Computed values

At the PBEsol+D3(BJ) level, wurtzite AlP (at a pressure of 2 GPa) shows a calculated bandgap energy of 1.78 eV. Experiment gives AlP (zincblende, F-43m) at ambient pressure a band gap of 2.45 eV (298 K, indirect).
At the TM level, La4PAsSb2 [P2/m] (uniaxial ε_[001] = +1%, ε_⊥ = 0) shows a calculated bandgap energy of 0.00 eV.
At the WC level, NbAu3 [P63/mmc] shows a calculated bandgap energy of 0.00 eV.
At the r2SCAN+SOC level, InAlPSb [R3m] (remark: doubtful: it includes the strain energy of another functional's geometry) shows a formation energy from the elements of -0.29 eV per atom.
According to MS2, cubic BAs (uniaxial ε_[110] = +1.6%, ε_⊥ = 0) has a calculated bandgap energy of 1.43 eV. Measurements on unstrained BAs (cubic (zinc blende), F-43m) find a band gap of 1.82 eV (single crystal, 300 K, UV-visible absorption).
At the PBEsol level, WPtNi [I4mm] shows a minimum optical phonon frequency ω_min at the Γ point (imaginary modes negative) of 116.7 cm^-1, an e-ph resistivity at 300 K (I ∥ ab) of 12.97 micro-ohm cm, a phonon resistivity ρ_ph parallel to c at T = 300 K of 21.09 micro-ohm cm, a λ_ep of 0.409 and a conduction-electron mean free path at 300 K of 5.423 nm.
At the r2SCAN-L level, Zr3In [Pm-3n] shows a V/N of 22.5 Å³ per atom. In the lab, Zr3In (Pm-3m) shows a volume of 22.18 Å³/atom (diffraction).
According to PBEsol, ScSb2Se4Br [C2/m] (remark: doubtful) has a static dielectric constant κ of 45.4.
At the PBEsol level, CaLaCu4 [Imm2] shows a formation energy from the elements of -0.13 eV per atom.
According to r2SCAN, Ca2LaNbO6 [R3] (-2% biaxial strain parallel to (0001)) has a static dielectric constant κ of 19.8. In the lab, unstrained Ca2LaNbO6 (P21/c) shows a static permittivity of 23 (ceramic, at microwave frequency).
At the r2SCAN level, Ni3N [P6322] shows a V/N of 9.6 Å³ per atom.
At the PET-OMat-S (machine-learned potential) level, Y3SbTe2 [P-3m1] shows a VRH shear modulus G of 25.10 GPa, an E_VRH of 66.09 GPa, a stiffness matrix element C11 of 94.53 GPa, a stiffness matrix element C12 of 35.53 GPa, a stiffness matrix element C13 of 51.37 GPa and a stiffness matrix element C33 of 74.78 GPa.
At the PBEsol+DMFT level, BaSrFe2O6 [Fm-3m] shows a highest long-lived on-site d-electron moment in the paramagnetic (PM) phase of 3.762 μB and a largest instantaneous d-shell magnetic moment of 3.923 μB.
According to MACE-MPA-0 (machine-learned potential), HfIn5Pt4 [C2/m] has a formation energy from the elements of -0.58 eV per atom.
According to PBEsol, CaPtBr6 [R-3] has a θ_D^el of 164.2 K.
At the AM05 level, Y2H2SOSe2 [Pm] (remark: doubtful: it includes the strain energy of another functional's geometry) shows an energy of mixing ΔE_mix (reference states: YHOSe and YHSSe, both in space group P21/m) of 87.13 meV per atom.